Simulation summary

hexagonal strontium manganese nitride (Sr3MnN3) (P63/m) (-1% (0001) biaxial strain) was studied in r2SCAN, where its unit-cell parameter a equals 7.592 angstrom, its unit-cell edge length c equals 5.294 angstrom, its ρ equals 4.521 g/cm³, its average nearest-neighbor distance equals 2.122 angstrom, its minimum first-shell distance around Sr equals 2.632 angstrom and its distance from Sr to its farthest first-shell neighbor equals 2.784 angstrom. In the lab, unstrained Sr3MnN3 (P63/m) shows a = 7.642 Å. Within MACE-MPA-0 (machine-learned potential), r-Al2Ti (10 GPa) is found to have a volume of 14.7 Å³ per atom. Experiment gives Al2Ti (Cmmm) at ambient pressure a volume of 16.09 Å³/atom (diffraction). Within MACE-MPA-0 (machine-learned potential), orthorhombic La-Y-Pt-Cu compound La2Y2PtCu3 (Pmm2) (Pmm2 ordering, 50% unlike pairs) is found to have a volume of 23.7 Å³ per atom. orthorhombic zirconium iron nitride (Zr4FeN2) (Cmcm) (ISPIN = 1) was studied in WC, where its mean density of states in a window of roughly ±0.4 eV centred on EF equals 0.549 states/eV per atom. Within r2SCAN, monoclinic palladium molybdenum oxide (PdMoO4) (P2/c) is found to have a ρ of 6.425 g/cm³, an average nearest-neighbor distance of 1.883 angstrom, a unit-cell parameter a of 4.702 angstrom, a cell length b of 5.915 angstrom, a unit-cell edge length c of 4.952 angstrom and a conventional unit cell angle β of 91.66 °. rhombohedral beryllium cadmium mercury sulfide (Be3CdHg3S7) (R3m) (uniaxial strain ∥ [0001]: -0.5%) was studied in HSE06, where its computed lowest direct band-gap energy E_dir equals 1.263 eV. tetragonal tantalum niobium germanide (Ta2NbGe2) (P4/mbm) was studied in rev-vdW-DF2 (remark: doubtful: it includes the strain energy of another functional's geometry), where its enthalpy of formation equals -0.22 eV per atom. Within r2SCAN, orthorhombic scandium bismuth telluride (Sc4Bi3Te) (Cmmm) is found to have a volume of 26.8 Å³ per atom. Al2TaC2 (C2/c) was studied in r²SCAN+D3(BJ)-ATM, where its volume equals 11.6 Å³ per atom. Within vdW-DF, LaCuAl4Ge2 (R-3m) is found to have a mean density of states in a window of roughly ±0.2 eV centred on EF of 0.205 states/eV per atom. Ba2CuO3 (Immm) (-2.4% biaxial strain in the (001) plane, other dimensions held) was studied in PBEsol, where its mean density of states in a window of roughly ±0.2 eV centred on EF equals 0.115 states/eV per atom, its strain-induced change in total energy equals 14.11 meV/atom and its direction-averaged in-plane stress σip (positive for tension) equals -5.764 GPa. Within PBEsol, La2Ru3CoIn4 (P-4m2) is found to have a mean density of states in a window of roughly ±0.2 eV centred on EF of 0.745 states/eV per atom. Within SCAN, rhombohedral CGeSn6 (R3m) is found to have a computed band gap of 0.00 eV. rhombohedral palladium carbide (Pd3C) (R-3c) (fixed Ni3C cell) was studied in r2SCAN, where its mean density of states in a window of roughly ±0.2 eV centred on EF equals 0.361 states/eV per atom. Within SevenNet-0 (machine-learned potential), LaAlRu2O6 (R3) is found to have an elastic constant C44 of 56.64 GPa, a Poisson's ratio from the Hill-averaged bulk and shear moduli of 0.359, a longitudinal acoustic velocity (polycrystalline average) of 5.899 km/s, a polycrystalline shear wave velocity of 2.763 km/s and a Debye temperature ΘD from the average sound velocity of 412.6 K. Within PBE0, Ba5BiAsO2 (Cm) is found to have a computed band gap of 2.32 eV. Within MS0, orthorhombic Au2BaSe4Si (I222) is found to have a me* of 0.29 m₀. rhombohedral Mn-Ir-Al compound MnIr2Al4 (R-3m) was studied in SevenNet-0 (machine-learned potential) (remark: without LO-TO splitting), where its top zone-centre optical mode equals 307 cm^-1. Within r²SCAN+D3(BJ), orthorhombic CFI3 (Pnma) (fixed CBr3F cell) is found to have a me* of 0.85 m₀. tetragonal Cl2Ni2O (I41/amd) was studied in r2SCAN, where its volume equals 16.3 Å³ per atom. Mg2Ga2S5 (P-3m1) (+2% biaxial strain in the (0001) plane) was studied in HSE06+D3, where its strain perpendicular to the (0001) plane equals -0.830 %. Within r2SCAN, rhombohedral strontium platinum nickel oxide (Sr2PtNiO6) (R-3) is found to have a volume of 11.8 Å³ per atom. Within rVV10, monoclinic C6H6BFO2 (P21/c) (ε_biax = +2% in the (010) plane, all other strains zero) is found to have a computed band gap of 3.73 eV. Within PBEsol, Gadox (gadolinium oxysulphide) is found to have a volume of 16.7 Å³ per atom. In the lab, Gd2O2S (P-3m1) shows a volume of 17.15 Å³/atom (293 K, diffraction).